DFT results

DFT-PBEsol run on Mn3AgN (P-4m2, no. 115) finished: atomic volume = 11.6 Å³ per atom; vs measured: Mn3AgN (Pm-3m): volume 12.99 Å³/atom (diffraction)
DFT (LDA) run on Pb3GeO4 (Cm, no. 8) finished: calculated E_gap = 1.43 eV
PBE+D3(BJ) run on TiSnS3Se (P3m1), -1.5% biaxial strain in the (0001) plane finished: atomic volume = 20.6 Å³ per atom
PBE+D3(BJ) run on CdHgAsBr (P3m1, no. 156), with the lattice vectors of CdHgAsCl finished: mean nearest-neighbour distance = 2.643 Å, mean distance d_avg of the 3 nearest atoms from the Br site = 2.847 Å